Simulation summary

We ran LDA on the (100) facet of titanium platinum silicide (TiPtSi2) (Pmn2_1) (thickness t = 4.0 Å) and found that its DOS near EF (about ±0.2 eV) is 0.621 states/eV per atom.
We ran PBE on the (100) facet of lithium iron arsenide (P4/nmm) (thickness t = 3.8 Å) and found that its DOS near EF (about ±0.2 eV) is 0.490 states/eV per atom, its spin polarisation of the electronic states near the Fermi level is 16.66 % and its maximum local spin moment is 2.061 Bohr magnetons.
We ran PBEsol on the (100) facet of lanthanum nickel germanide (LaNi2Ge2) (I4/mmm) (thickness t = 4.2 Å) (remark: doubtful) and found that its DOS near EF (about ±0.2 eV) is 0.875 states/eV per atom.
When the (110) surface of TiMoN (I41md) (4.4 Å film) is calculated with PBE, the DOS near EF (about ±0.2 eV) is 1.009 states/eV per atom.
We ran PBE on Fe3CoNi2 (Pmmm) and found that its DOS near EF (about ±0.2 eV) is 0.883 states/eV per atom, its spin polarisation of the electronic states near the Fermi level is -58.40 % and its maximum local spin moment is 2.651 Bohr magnetons.
We ran r²SCAN+rVV10 on hexagonal niobium disilicide and found that its DOS near EF (about ±0.2 eV) is 0.365 states/eV per atom.
When the (010) facet of FeB-type titanium monosilicide (Pnma) (thickness t = 7.3 Å) is calculated with PBE, the DOS near EF (about ±0.2 eV) is 0.688 states/eV per atom.
When a (110) slab of intermetallic LiAg (thickness ≈ 11 Å) is calculated with PBEsol, the DOS near EF (about ±0.2 eV) is 0.307 states/eV per atom.
When the (100) facet of intermetallic Ag2CuSn (Pmn2_1) (thickness t = 4.6 Å) is calculated with PBEsol, the DOS near EF (about ±0.2 eV) is 0.496 states/eV per atom.
We ran PBEsol on ruthenium germanide (RuGe2) (Fm-3m) and found that its DOS near EF (about ±0.2 eV) is 0.801 states/eV per atom and its Fermi velocity averaged over the Fermi surface is 4.591 10⁵ m/s.
When the (001) facet of cobalt monoboride (Pnma) (thickness t = 7.8 Å) is calculated with revPBE, the DOS near EF (about ±0.2 eV) is 0.702 states/eV per atom.
We ran PBE on fcc cobalt and found that its DOS near EF (about ±0.2 eV) is 1.143 states/eV per atom, its Fermi velocity averaged over the Fermi surface is 3.768 10⁵ m/s, its spin polarisation of the electronic states near the Fermi level is -74.30 % and its maximum local spin moment is 1.619 Bohr magnetons. When Co (cubic close-packed (fcc), nanocrystalline, Fm-3m) is measured, the ordered moment is 1.8 μB (film, 21.6 nm, for Co, 300 K, SQUID magnetometry).
When the (11-20) facet of intermetallic Co2Pd (P-3m1) (thickness t = 5.1 Å) is calculated with LDA, the DOS near EF (about ±0.2 eV) is 1.031 states/eV per atom, the spin polarisation of the electronic states near the Fermi level is -72.79 % and the maximum local spin moment is 1.907 Bohr magnetons.
We ran revPBE on a (110) slab of gallium antimonide (thickness ~9 Å, N replacing the outermost Sb atoms) and found that its DOS near EF (about ±0.2 eV) is 0.656 states/eV per atom.
When the (100) facet of intermetallic FeCoNi (Imm2) (thickness t = 5.0 Å) is calculated with PBE, the DOS near EF (about ±0.2 eV) is 1.237 states/eV per atom, the spin polarisation of the electronic states near the Fermi level is -72.22 % and the maximum local spin moment is 2.947 Bohr magnetons.
We ran PBEsol on the (101) facet of ThCr2Si2-type SrCo2P2 (I4/mmm) (thickness t = 3.5 Å) (remark: doubtful) and found that its DOS near EF (about ±0.2 eV) is 0.745 states/eV per atom and its spin polarisation of the electronic states near the Fermi level is -44.04 %.